GGA-PBE predicts that Mn2YNbO6 in Cc has a net magnetic moment μ of 1.00 μ_B/atom. GGA-PBEsol gives AlGaMgO4 in R3m (at 9 GPa) a static k value of 11.4. GFN1-xTB (tight binding) predicts that ReMo$_3$S$_8$ in Imm2, no. 44 (remark: doubtful: it relaxed to a cell whose proportions differ from the given one's by over 8%) has a lowest Γ-point phonon frequency excluding acoustic modes (imaginary reported as negative) of 18.37 cm⁻¹. GGA-PBEsol predicts that LuNbO<sub>4</sub> (lutetium niobate) in P2/c has a lowest Γ-point phonon frequency excluding acoustic modes (imaginary reported as negative) of 109.8 cm⁻¹, a ⟨ε<sub>∞</sub>⟩ of 5.134 and an orientationally averaged refractive index in the long-wavelength limit of 2.266. MACE-MPA-0 (machine-learned potential) predicts that FeNi in R-3m has a cell volume per atom of 11.4 Å3/atom. Experiment gives FeNi (P4/mmm) a volume of 11.49 Å³/atom (diffraction). GGA-PBE predicts that GeN<sub>4</sub>O<sub>2</sub>SiTi<sub>2</sub> in P1 ((001) biaxial strain, ε = -0.5%) has an average electron effective mass of 3.12 m_0. GGA-PBEsol gives Cu12As4S13 in I-43m (+1% biaxial strain in the (001) plane) a density of 4.810 g/cm3, a nearest-neighbor distance averaged over all atoms of 2.232 angstrom, a smallest first-neighbour distance of copper of 2.202 angstrom, a first-shell Cu bond distance (max.) of 2.270 angstrom and a (001) out-of-plane strain of -1.310 %. When unstrained Cu12As4S13 (tetrahedrite, I-43m) is measured, the density is 4.642 g/cm³ (298 K, X-ray diffraction). PBE+D3(BJ) predicts that Br<sub>2</sub>CdCl<sub>2</sub>Hg in P2<sub>1</sub>/m (uniaxial [010] strain of -0.8%) (remark: doubtful) has a hole effective mass m<sub>h</sub>* harmonically averaged over directions of 1.199 m_0.